First-principles data

1. TiVAs in P4/nmm: r2SCAN meta-GGA a 3.583 Å, c 6.900 Å, density 6.515 g cm⁻³, average nearest-neighbor distance ⟨dNN⟩ 2.564 Å, closest atom–atom distance 2.533 Å
2. In₂HfSiO₇ in Cm: r2SCAN meta-GGA θD from the mean sound velocity 388.9 K
3. MgPtGa₃ in I4mm, Li-on-Mg substitution, dopant: Li, 11.1%: optB88-vdW N(E) within ~0.4 eV of EF 0.337 states/eV per atom
4. Au₅Ag₆Ga, (001)-oriented slab, ~12 Å slab cut parallel to the {110} planes of the tetragonal parent structure: HSEsol theoretical energy band gap 0.00 eV
5. LaCrF₆ (0 0 1) in Fm3̄m, thickness t = 8.4 Å: DFT (PBEsol) largest local magnetic moment (spin contribution) 2.364 Bohr magnetons
6. KLiTlSb (112̄0) in R3m, thickness t = 7.1 Å: DFT (PBEsol) CBM depth below vacuum 3.24 eV
7. ZrSeHI in R3m, sheet, 2 layers: HSE06+D3(BJ) theoretical smallest direct gap 1.042 eV
8. CsReCl₆ (112̄0) in R3̄, thickness t = 14.0 Å: r2SCAN meta-GGA net magnetization 0.25 Bohr magnetons per atom
9. Ta₃NbSe₃S₃ in Pm: r2SCAN meta-GGA N(E) within ~0.4 eV of EF 0.405 states/eV per atom, arithmetic mean of the Voigt and Reuss shear moduli 48.69 GPa, Young's modulus (Voigt–Reuss–Hill average) 120.6 GPa, mixing enthalpy with respect to Pm Nb₄Se₃S₃ and Pm Ta₄Se₃S₃ -6.265 meV atom⁻¹, Voigt-Reuss-Hill Poisson ratio ν_VRH 0.239, polycrystalline P-wave velocity 4.125 km s⁻¹
10. anatase (titania), Au-on-Ti substitution, 1 out of 10: DFT-LDA (remark: doubtful: it includes the strain energy of another functional's geometry) energy of substitution 11.24 eV
11. MnCoNi2 in I4/mmm: PET-OMat-S (machine-learned potential) lowest ω_opt(Γ) (< 0 if imaginary) 188.1 cm⁻¹
12. bismuth selenoiodide (BiSeI) in P2₁/m, isolated sheet, N = 3 layers: LAK theoretical smallest direct gap 2.187 eV; vs lab value: BiSeI (Pnma): smallest direct gap 1.39 eV (film, room-temperature photoluminescence peak)
13. ordered Hf₀.₇₅Zr₀.₂₅N in C2/c: DFT (PBEsol) mean atomic volume 11.4 A^3/atom
14. IrAl3 in Cmcm, (010) surface, 9.5 Å film: DFT (PBEsol) E_surf 1.60 J/m²
15. TiV3Mo4Pd4 in I4mm: r2SCAN meta-GGA mean atomic volume 14.8 A^3/atom
16. MgVO₃ in Cmcm, N-on-O substitution (2-fold site), 1 out of 24: HSE06 hybrid DFT theoretical widest gap in the density of states around EF 3.180 eV, theoretical energy gap between occupied and unoccupied states 3.180 eV, total magnetic moment per cell 7 Bohr magnetons, largest local magnetic moment (spin contribution) 0.784 Bohr magnetons
17. K₂PdO₂ in Cmc2₁: PBEsol+DMFT largest screened d-shell local moment in the paramagnetic phase 0.020 Bohr magnetons, instantaneous d-shell moment (maximum over sites) 0.828 Bohr magnetons
18. Pd₄SiP in I4₁/amd: DFT (PBEsol) mean atomic volume 15.1 A^3/atom
19. Ca₂CdO₃ (0 0 1) in Immm, thickness t = 5.0 Å: HSE06+BSE lowest direct exciton binding energy 1.160 eV
20. K2NaNbO4 in I-4: HSE12s theoretical energy band gap 5.70 eV
21. chalcopyrite copper gallium telluride in I4̄2d: HSE06 hybrid DFT theoretical widest gap in the density of states around EF 1.318 eV, theoretical energy gap between occupied and unoccupied states 1.318 eV; vs lab value: band gap 1.2 eV
22. AgCuF₆ in R3̄: r2SCAN meta-GGA largest local magnetic moment (spin contribution) 1.066 Bohr magnetons
23. Ca₂Pd₆Sb₃ in P31m, Bi-on-Sb substitution, 1 out of 9: rev-vdW-DF2 (remark: doubtful: it includes the strain energy of another functional's geometry) energy of substitution 0.71 eV
24. Ge₂Te₃ in P3̄1m, isolated sheet, number of layers: 1: r2SCAN+rVV10 work function 5.13 eV